Calculated properties

DFT-r2SCAN run on ThAuSi (P-6m2) finished: volume = 22.3 Å³/atom; vs experimental value: volume 21.81 Å³/atom (diffraction)
DFT-r2SCAN run on Zr7Zn2Te2 (C2/m, No. 12) finished: volume = 21.4 Å³/atom
DFT-r2SCAN run on AlBO3 (Cc, No. 9) finished: volume = 10.1 Å³/atom; vs experimental value: AlBO3 (R-3c): volume 7.91 Å³/atom (diffraction)
DFT-PBE run on HoPt2Ge2 (I4/mmm) finished: volume = 18.8 Å³/atom
PBE+D3 run on SCl4 (I-43m, No. 217) finished: volume = 26.3 Å³/atom
DFT-r2SCAN run on Cs2CaH4 (I4/mmm, No. 139) finished: volume = 23.4 Å³/atom
DFT-r2SCAN run on α-quartz SiO2 (P3221) finished: volume = 12.6 Å³/atom; vs experimental value: volume 12.56 Å³/atom (diffraction)
r2SCAN+rVV10 run on CsMo3Te6 (P-1, No. 2), no spin finished: volume = 32.3 Å³/atom
HSEsol run on Cs2LiBiBr6 (Fm-3m, No. 225) finished: volume = 34.0 Å³/atom
DFT-HSE06 run on Li4SiO4 (P-43m, No. 215) finished: volume = 8.5 Å³/atom
r2SCAN+U run on Sr2MnTcO6 (I4/mmm, No. 139) finished: volume = 12.1 Å³/atom
r2SCAN+rVV10 run on Ra2P2PoS5 (P-1, No. 2) finished: volume = 28.4 Å³/atom
r2SCAN+rVV10 run on KMo3Te3F (P63/m, No. 176) finished: volume = 24.8 Å³/atom
DFT-r2SCAN run on BaMn2Ge2 (I4/mmm, No. 139) finished: volume = 21.9 Å³/atom
DFT-r2SCAN run on Nb2SiTe4 (P21/c, No. 14) finished: volume = 27.5 Å³/atom
DFT-r2SCAN run on FeBe3 (R-3m, No. 166) finished: volume = 8.6 Å³/atom